Simulation summary

Task: estimate the HSE06 result for cadmium at the indium position in In2AsBi (space group #122) (1/16 substitution).
Answer: max. atomic spin moment m_s 0.056 μB

Task: estimate the SOGGA result for NiSb15Te12 (space group #8) (remark: doubtful).
Answer: max. atomic spin moment m_s 0.062 μB

Q: What does PBEsol+U give for KMnF3 (space group I4/mcm) (remark: not the ground state)?
A: The max. atomic spin moment m_s is 4.658 μB.
Experiment gives KMnF3 (Pnma) an ordered moment of 4.8 μB (for Mn, 10 K, neutron powder diffraction).

Q: What does MVS give for the (010) surface of Sr2FeO3 (space group Immm) (7.6 Å film)?
A: The max. atomic spin moment m_s is 3.649 μB.

Task: estimate the HSE06 result for the (11-20) surface of CsCrVCl6 (space group P312) (6.2 Å film).
Answer: max. atomic spin moment m_s 3.524 μB

Q: What does r²SCAN give for Zn substituting for Cu in spinel GeCu2O4 (space group I41/amd) (1 in 8) (remark: not the ground state)?
A: The max. atomic spin moment m_s is 0.698 μB.

Q: What does AM05+U give for BaSrCuSi2O7 (space group #4)?
A: The max. atomic spin moment m_s is 0.771 μB.

Task: estimate the DD-RSH-CAM result for Ba2ZrMnO6 (space group Fm-3m) (remark: not the ground state).
Answer: max. atomic spin moment m_s 3.253 μB

Task: estimate the r2SCAN+D3(BJ)-ATM result for a neutral phosphorus vacancy in rubidium sodium copper phosphide RbNaCuP (space group #11) (supercell size: 32 atoms) (remark: doubtful: the result may have an error that comes from the set-up or the analysis).
Answer: max. atomic spin moment m_s 0.032 μB

Task: estimate the r²SCAN result for the calcium ruthenium oxide Ca4RuO6 (space group #167).
Answer: max. atomic spin moment m_s 1.487 μB

Task: estimate the HSE06 result for chlorine at the oxygen position (4-fold site) in Na4MoN2O2 (space group #2) (1/8 substitution) (remark: doubtful: differences from other cells or methods may come from unequal k-meshes, smearings or other settings).
Answer: max. atomic spin moment m_s 0.377 μB

Q: What does HLE17 give for GdMnSb2O8 (space group #3)?
A: The max. atomic spin moment m_s is 6.659 μB.